| Compound | Space group | Case | Method | Remark | Result | experiment |
|---|---|---|---|---|---|---|
| MgYNi2Si2 | P-3m1 | (10-10) surface, 17.4 Å film | vdW-DF-cx | - | work function 4.45 eV | - |
| WCr<sub>4</sub>Al | F-43m | Mn replacing Cr (MnCr), site fraction 1/16 | rMS-RPBEl | - | density of states within about 0.4 eV of the Fermi level 0.681 states/eV per atom | - |
| SrHfP<sub>2</sub> | R3m | Te replacing P (TeP) (6-fold site), site fraction 1/14 | PET-OMat-S (machine-learned potential) | - | substitution energy 0.25 eV | - |
| ZrSnS<sub>4</sub> | P2<sub>1</sub> | vanadium replacing Zr, site fraction 1/4 | WC | doubtful: it includes the strain energy of another functional's geometry | substitution energy 2.84 eV | - |
| AgCu2PSe4 | I-42m | (100) surface, 14.3 Å film | PBEsol | - | surface energy 0.45 J/m² | - |
| ZrW2O8 | C2/c | - | B3PW91 | - | theoretical band gap 4.80 eV | ZrW2O8 (P213): band gap 4.0 eV |
| Au3Al2 | Pnma | (100) surface, 11.9 Å film | BLYP | - | density of states within about 0.2 eV of the Fermi level 0.328 states/eV per atom | - |
| LiCuNb2Se6 | R3 | - | MACE-MPA-0 (machine-learned potential) | - | energy of formation -0.63 eV per atom | - |
| BaNbP2O8 | P-3m1 | - | r2SCAN | - | density of states within about 0.4 eV of the Fermi level 0.394 states/eV per atom | - |
| strontium tellurate | P2/c | (010) facet, thickness t = 18.1 Å | HSE06 | - | theoretical band gap 3.85 eV | - |
| NbSn4S8Se2 | P-3m1 | - | r2SCAN+D3(BJ) | - | lattice constant a 3.641 Å; lattice constant c 29.92 Å | - |
| CsRb4F5 | C2/m | (010) surface, 6.0 Å film | LDA | - | ionization potential 4.78 eV | - |
| BaPdAg<sub>2</sub>In<sub>4</sub> | R-3m | (10-10) facet, thickness t = 6.7 Å | HSE06 | doubtful: it includes the strain energy of another functional's geometry | surface energy 0.73 J/m² | - |
| SrNi<sub>6</sub>P<sub>2</sub> | P4/mmm | neutral Ni-on-P antisite defect (NiP), periodic cell with 36 atoms | r2SCAN | - | density of states within about 0.4 eV of the Fermi level 0.941 states/eV per atom; spin polarisation near the Fermi level -32.83 %; largest spin moment on one atom 0.879 μB | - |
| PtRh<sub>2</sub>S<sub>4</sub> | I4<sub>1</sub>/amd | neutral Pt-on-Rh antisite defect (PtRh), periodic cell with 28 atoms | HSE06 | - | density of states within about 0.4 eV of the Fermi level 0.398 states/eV per atom | - |
| Sr2Pd4P3 | I-4m2 | Cl substituting for P (4-fold site), 1 in 15 | r2SCAN | - | substitution energy 0.17 eV | - |
| Pd<sub>4</sub>Ni | I4/mmm | - | MEAM (force field) | - | lowest optical phonon at the zone centre (negative if imaginary) 83.43 cm⁻¹ | - |
| CsAsH<sub>2</sub> | Cm | (010) facet, thickness t = 8.9 Å | SCAN+rVV10 | - | electron affinity 1.36 eV | - |
| Sb<sub>12</sub>P<sub>2</sub>Se<sub>14</sub>Te<sub>7</sub> | P1 | intermediate pair configuration | HSE06+D3(BJ) | doubtful: it includes the strain energy of another functional's geometry | interaction energy of the pair (negative for attraction) 0.027 eV | - |
| AuAgIn | I4mm | - | MACE-MPA-0 (machine-learned potential) | - | elastic constant C44 23.53 GPa; Poisson's ratio (Hill average) 0.415 | - |
| Pd<sub>6</sub>Ga<sub>8</sub>Al | R-3 | - | vdW-DF-cx | - | density of states within about 0.4 eV of the Fermi level 0.254 states/eV per atom | - |
| BaSr<sub>8</sub>As<sub>6</sub> | R-3 | Sb replacing As (SbAs), with 16.7% antimony | HSE06 | - | theoretical widest gap near the Fermi level 1.069 eV; theoretical gap between filled and empty levels 1.069 eV | - |
| CuAu-ordered CuInS2 | P-4m2 | Br substituting for S, 1 in 16 | HSE06 | - | substitution energy 1.45 eV | - |
| MgMnIn<sub>4</sub>S<sub>8</sub> | R3m | Cl replacing S (ClS) (next to 3 In and 1 Mg), site fraction 1/16 | HSE06 | not the ground state; doubtful: it includes the strain energy of another functional's geometry | substitution energy 0.33 eV | - |
| V<sub>2</sub>SiO<sub>5</sub> | I4<sub>1</sub>/amd | - | r2SCAN | - | largest spin moment on one atom 1.675 μB | - |
| Ti8Al3 | C2/m | In substituting for Al (next to 12 Ti), 1 in 9 | PBEsol | - | substitution energy 0.35 eV | - |
| stibnite antimony sulfide | Pnma | two-dimensional (2D) nanosheet, 2-layer | LDA | - | electron affinity 4.49 eV | - |
| YNiGe2 | Cmcm | (001) surface, 8.3 Å film | HSE06 | - | density of states within about 0.2 eV of the Fermi level 0.306 states/eV per atom | - |
| Mo<sub>2</sub>S<sub>3</sub>Se | P1 | - | r2SCAN+D3(BJ) | - | volume 18.5 Å³ per atom | - |
| Pd<sub>2</sub>Te<sub>2</sub>SeS | P2<sub>1</sub> | (100) facet, thickness t = 18.3 Å | BEEF-vdW | - | work function 5.03 eV | - |
| MgCu2SnTe4 | I-42m | Hf substituting for Sn, 1 in 4 | M06-SX | - | theoretical widest gap near the Fermi level 1.391 eV; theoretical gap between filled and empty levels 1.391 eV | - |
| TaPt | P4/nmm | (110) facet, thickness t = 9.4 Å | SCAN+rVV10 | - | work function 4.89 eV | - |